Computed values

As measured, unstrained MoS2 (2H, P63/mmc) has a static permittivity of 6.28 (along c, infrared reflectivity). 3R-MoS2 in R3m (-1% biaxial strain in the (0001) plane) was studied in PBE+D3(BJ), where its static dielectric constant equals 13.

Within PET-OMat-S+D3(BJ) (machine-learned potential), SnGeSi4O12 in C2 (at 4 GPa) is found to have a mean atomic volume of 12 Å³/atom.

B1 lanthanum monosulphide was studied in PW91, where its density of states within about 0.2 eV of the Fermi energy equals 0.584 states/eV per atom and its ⟨vF⟩ equals 6.846 10⁵ m/s.

Within DFT-PBEsol, NiAs-type molybdenum mononitride in P6₃/mmc, #194 (uniaxial ε_[11-20] = +3%, ε⊥ = 0) is found to have a ⟨dNN⟩ of 2.173 Å, a shortest bond length from N to its first coordination sphere of 2.173 Å and a maximum first-shell bond length around nitrogen of 2.181 Å.

Within WC, cubic PbTiO3 in Pm-3m (remark: doubtful) is found to have an electron effective mass of 0.64 m₀.

PdNiSi₂ in P2₁, #4 was studied in DFT-r2SCAN, where its density of states within about 0.2 eV of the Fermi energy equals 0.269 states/eV per atom.

Within DFT-PBEsol, Pb₂SbBr in P3m1, #156 (remark: doubtful: the gap is so narrow that the bands may be inverted) is found to have an electron effective mass of 0.36 m₀.

Within DFT-PBE, Cd₄S₂SeTe in Cm, #8 (uniaxial ε_[010] = +3%, ε⊥ = 0) is found to have a calculated band gap Eg of 0.7 eV.

Cd₂CaP₂ in P-3m1, #164 was studied in DFT-r2SCAN, where its lowest ω_opt(Γ) (< 0 if imaginary) equals 77.22 cm^-1.

Experimentally, CdS (F-43m) has a volume of 24.81 Å³/atom (diffraction). Within DFT (LDA), cadmium monosulfide in P6₃mc, #186 is found to have a mean atomic volume of 24 Å³/atom.

Within DFT-r2SCAN, GaInAsP in Pmm2, #25 (remark: doubtful: it includes the strain energy of another functional's geometry) is found to have a ΔEf of -0.4 eV per atom.

Within SevenNet-0 (machine-learned potential), GaIn₃O₆ in R3, #146 is found to have a ΔEf of -1.6 eV per atom.

TaSrSbO₆ in F-43m, #216 was studied in DFT-PBEsol, where its calculated band gap Eg equals 2.9 eV.

Within DFT-PBE, AlGa₂NAs₂ in P3m1, #156 (biaxially strained by -1.5% in the (0001) plane) is found to have a lattice constant a of 3.747 Å, a length of lattice vector c of 9.371 Å, a ρ_calc of 4.812 g cm⁻³, a ⟨dNN⟩ of 2.194 Å, a shortest bond length from As to its first coordination sphere of 2.384 Å and a maximum first-shell bond length around arsenic of 2.480 Å.

Zr₂HfCN₂ in P3m1, #156 (at 8 gigapascals) was studied in MACE-MPA-0 (machine-learned potential), where its mean atomic volume equals 12 Å³/atom.

Within PBE+D3(BJ), AlB₃P₄ in Imm2, #44 (remark: doubtful) is found to have a density of states within about 0.2 eV of the Fermi energy of 0.048 states/eV per atom.

Within PET-OMat-S (machine-learned potential), NiFe₅Te₆ in P-3m1, #164 is found to have a lowest ω_opt(Γ) (< 0 if imaginary) of 41.12 cm^-1.

Al₂Mg₃N₄ in C2/c, #15 (biaxially strained by -1.5% in the (010) plane) was studied in PET-MAD-S 1.6 (machine-learned potential), where its strain energy equals 2.491 meV per atom and its average in-plane stress (σxx + σyy)/2 (tensile > 0) equals -2.445 GPa.

VTaC2 in P-6 was studied in MACE-MPA-0 (machine-learned potential), where its elastic stiffness coefficient c44 equals 72.57 GPa and its Voigt-Reuss-Hill Poisson ratio ν_VRH equals 0.409.

As measured, InCu2Lu (Fm-3m) has a volume of 17.24 Å³/atom (diffraction). Within PET-OMAD-S (machine-learned potential), L21 InCu₂Lu is found to have a mean atomic volume of 17 Å³/atom.

Within PBE+D3(BJ), SnZrS₄ in P2/m, #10 (at 0.5 gigapascals) (remark: without LO-TO splitting) is found to have a highest Γ-point phonon frequency of 330 cm^-1.

As measured, La2O3 (P-3m1) has a highest zone-centre phonon of 408 cm⁻¹ (single crystal, Raman spectroscopy). A-type lanthanum sesquioxide was studied in DFT-r2SCAN (remark: without LO-TO splitting), where its highest Γ-point phonon frequency equals 441 cm^-1.

Within PET-OMAD-S (machine-learned potential), MgZn2Se3 in Immm (remark: without LO-TO splitting) is found to have a highest Γ-point phonon frequency of 239 cm^-1.

InBAs₂ in R3m, #160 was studied in DFT-r2SCAN, where its density of states within about 0.2 eV of the Fermi energy equals 0.069 states/eV per atom.

IrLaSi₃ in I4mm, #107 was studied in DFT-r2SCAN, where its density of states within about 0.2 eV of the Fermi energy equals 0.296 states/eV per atom.

In the lab, Fe0.5Ni0.5 (alloy, Fm-3m) shows a saturation moment per atom of 1.56 μB (single crystal, 300 K, disordered, volume magnetization). Within DFT-r2SCAN, FeNi in P4/nmm, #129 is found to have a magnetic moment per atom of 1.7 μB per atom.

RuBiO₃ in R3c, #161 was studied in MACE-MPA-0 (machine-learned potential), where its mean atomic volume equals 13 Å³/atom.

As measured, unstrained InP (F-43m) has a volume of 25.03 Å³/atom (diffraction). Within Vashishta (force field), ZB indium monophosphide (+1.5% uniaxial deformation along [110]) is found to have a mean atomic volume of 25 Å³/atom.

Within DFT-PBEsol, Fe₂LaBaO₆ in Fm-3m, #225 (-3% uniaxial deformation along [111]) is found to have a mean atomic volume of 11 Å³/atom.

Within DFT-PBE, SnRu₂Sr₃O₉ in P4/mmm, #123 (biaxially strained by -2% in the (110) plane) is found to have a magnetic moment per atom of 0.3 μB per atom.

Ni₁₃Er₄B₄ in Cmmm, #65 was studied in DFT-PBE, where its lattice constant a equals 11.89 Å, its unit-cell parameter b equals 12.10 Å and its length of lattice vector c equals 3.863 Å.

Within DFT-PBE, AuInS₃ in C2/c, #15 (biaxially strained by +2.4% in the (100) plane) is found to have an electron effective mass of 0.73 m₀.